Computed values

Q: What does PBEsol+D3(BJ) give for ordered In0.5GaAl0.5S3 (space group Cm) (remark: doubtful)?
A: The hole effective mass (harmonic mean over directions) is 1.032 mₑ.

Q: What does r²SCAN give for ordered Sn0.0625Ge0.1875Si0.75 (space group R3m) (-1.5% biaxial strain in the (0001) plane)?
A: The E_strained − E_unstrained is 6.522 meV per atom and the mean in-plane stress (negative in compression) is -3.206 GPa.

Q: What does r²SCAN give for Mg10TlIn (space group C2) (-3.6% biaxial strain in the (001) plane)?
A: The maximum distance from In to its first-shell neighbors is 3.291 Å and the strain perpendicular to the (001) plane is 4.528 %.

Q: What does HSE06@PBE give for HfGeSi4N8 (space group I-4)?
A: The calculated E_gap is 3.89 eV.

Q: What does PET-OMat-S (machine-learned potential) give for AlBN2 (space group R3m)?
A: The volume per atom is 8.3 Å³ per atom.

Task: estimate the GGA-PBEsol result for TiWAl2 (space group Pmmm).
Answer: lattice constant a 2.721 Å, b 4.108 Å, lattice parameter c 5.470 Å, volumetric mass density 7.758 g cm⁻³ and average nearest-neighbor distance 2.700 Å

Q: What does MACE-MPA-0 (machine-learned potential) give for LaMn2Ge2C (space group P4/mmm) (remark: without LO-TO splitting)?
A: The maximum zone-center phonon frequency (no LO-TO splitting) is 422 cm^-1.

Q: What does DFT-LDA give for ordered W0.5Mo0.5Te2 (space group Cm) (+2% biaxial strain in the (100) plane, other dimensions held)?
A: The calculated E_gap is 0.64 eV.

Q: What does GGA-PBEsol give for RuCoPtNi (space group Pmm2) (on the lattice of FeCoPtNi)?
A: The average nearest-neighbor distance is 2.503 Å and the mean bond length between the Ru site and its 12 nearest neighbours is 2.544 Å.

Measurements on GeS0.25Se0.75 (alloy, Pnma) find a band gap of 1.27 eV (nanostructure, diffuse reflectance).
Q: What does GGA-PBE give for ordered GeS0.25Se0.75 (space group Pm)?
A: The calculated E_gap is 0.76 eV.

Q: What does DFT-LDA give for MgSiO3 (space group Pbcn) (+1.2% biaxial strain in the (001) plane)?
A: The electron band mass is 0.43 mₑ.

Task: estimate the PET-OMat-S (machine-learned potential) result for MnFeNi2 (space group I-4m2) (+0.75% uniaxial strain along [100]) (remark: not the ground state).
Answer: volume per atom 11.1 Å³ per atom